Computed values

According to MACE-MPA-0 (machine-learned potential), NbSi4C3Ge2 [P3m1] has a C11 of 218.9 GPa, a C12 of 106.4 GPa, a C13 of 61.30 GPa, a C33 of 166.5 GPa and a C44 of -31.39 GPa.
According to PBE+D3(BJ), SnZnO₂ (tin zinc oxide) [P4mm] (remark: doubtful: the cell is unstable against strain in DFT) has a C11 of 90.57 GPa, a C12 of 84.04 GPa, a C13 of 9.21 GPa, a C33 of 20.13 GPa and a C44 of -5.25 GPa.
According to PBE, Li₆HgO₄ (lithium mercury oxide) [P4₂/nmc] (remark: doubtful: the cell is unstable against strain in DFT) has a C11 of 113.0 GPa, a C12 of 72.70 GPa, a C13 of 41.01 GPa, a C33 of 144.6 GPa and a C44 of -8.45 GPa.
At the r2SCAN+rVV10 level, ZrS₂ (zirconium disulfide) [Fm3̄m] shows a C11 of 241.8 GPa, a C12 of 49.58 GPa and a C44 of -3.22 GPa.
At the PBEsol level, GaGeInO4 [R3m] (remark: doubtful: the cell is unstable against strain in DFT) shows a C11 of 157.2 GPa, a C12 of 87.96 GPa, a C13 of 71.26 GPa, a C33 of 111.8 GPa and a C44 of -69.56 GPa.
According to SevenNet-l3i5 (machine-learned potential), Pt₂Cu₂Al intermetallic [I4/mmm] (remark: doubtful: it relaxed to a cell whose proportions differ from the given one's by over 8%) has a C11 of 186.3 GPa, a C12 of 199.5 GPa, a C13 of 182.8 GPa, a C33 of 218.7 GPa and a C44 of 67.47 GPa.
At the SevenNet-0 (machine-learned potential) level, CoAg₂ intermetallic [Fm3̄m] shows a C11 of 88.46 GPa, a C12 of 89.51 GPa and a C44 of 11.76 GPa.
According to PBEsol, cuprite cuprous oxide (remark: doubtful) has a C11 of 140.1 GPa, a C12 of 125.2 GPa, an isotropic Poisson ratio (VRH) of 0.479, a polycrystalline longitudinal elastic wave velocity vl of 4.686 km/s, a speed of sound (shear waves, polycrystal) of 0.950 km/s and a Debye temperature ΘD from the average sound velocity of 138.8 K. In the lab, it shows a C11 of 116.5 GPa (pulse-echo), a C12 of 105 GPa, a Poisson's ratio of 0.454 (single crystal, ultrasonic), a longitudinal speed of sound of 4.5 km/s (single crystal) and a Debye temperature of 181 K (from elastic constants).
According to PET-OMAD-S (machine-learned potential), Ga3AlN3Sb [P3m1] has a C11 of 220.0 GPa, a C12 of 93.37 GPa, a C13 of 28.84 GPa, a C33 of 123.0 GPa and a C44 of -39.04 GPa.
According to PET-OMat-S (machine-learned potential), Ti₂Ta₂Ir₅Ni intermetallic [P4mm] has a C11 of 189.1 GPa, a C12 of 299.1 GPa, a C13 of 160.1 GPa, a C33 of 407.8 GPa and a C44 of 68.52 GPa.
According to MACE-MPA-0+D3(BJ) (machine-learned potential), Na2TaNbO6 [R-3] has a C11 of 264.3 GPa, a C12 of 84.56 GPa, a C13 of 87.12 GPa, a C33 of 235.1 GPa and a C44 of -0.18 GPa.
At the PET-OMat-S (machine-learned potential) level, La₂NAs [P3m1] shows a C11 of 54.03 GPa, a C12 of 49.65 GPa, a C13 of 49.76 GPa, a C33 of 113.6 GPa and a C44 of -14.41 GPa.
According to MACE-MPA-0 (machine-learned potential), PbClI [F4̄3m] (remark: doubtful: the cell is unstable against strain in DFT) has a C11 of 56.38 GPa, a C12 of 16.50 GPa and a C44 of -22.44 GPa.
According to PBE+D3(BJ), Ge₂CO₂ [I4̄m2] has a C11 of 317.8 GPa, a C12 of 2.26 GPa, a C13 of 32.16 GPa and a C33 of 40.62 GPa.
At the PBE level, face-centered cubic nickel shows a C11 of 278.1 GPa, a C12 of 159.0 GPa and a C44 of 131.6 GPa. When it is measured, the C11 is 250 GPa (rounded values), the C12 is 147.3 GPa (fcc) and the C44 is 130.9 GPa (single crystal, 4 K, 10 MHz pulse-echo).
At the PET-OMat-S (machine-learned potential) level, FeCu intermetallic [P4/mmm] shows a C11 of 272.2 GPa, a C12 of 60.27 GPa, a C13 of 119.7 GPa, a C33 of 226.5 GPa and a C44 of 52.32 GPa.